{"compound": "BaTiO3 (barium titanium oxide)", "space_group": "C2221, No. 20", "method": "AM05", "remark": "doubtful: it includes the strain energy of another functional's geometry", "energy of formation [eV/atom]": -3.10, "measured": "BaTiO3 (P4mm): formation enthalpy = -1660 kJ/mol (298 K, Barin's thermochemical tables)"}
{"compound": "Y2HfN3", "space_group": "P-3m1, No. 164", "method": "hybrid DFT (HSE06)", "density of states within about 0.4 eV of the Fermi level [states/eV per atom]": 0.157}
{"compound": "HfZrS2Se2", "space_group": "P21/m, No. 11", "system": "atomically thin sheet, layer count 4", "method": "DFT (LDA)", "remark": "doubtful: the k-points may have missed a band edge, or a crossing of bands", "electron affinity [eV]": 5.48}
{"compound": "Mg5In2Ga", "space_group": "I4/mmm, No. 139", "system": "(100) face, 8.9 Å thick", "method": "DFT-PBEsol", "work function [eV]": 3.88}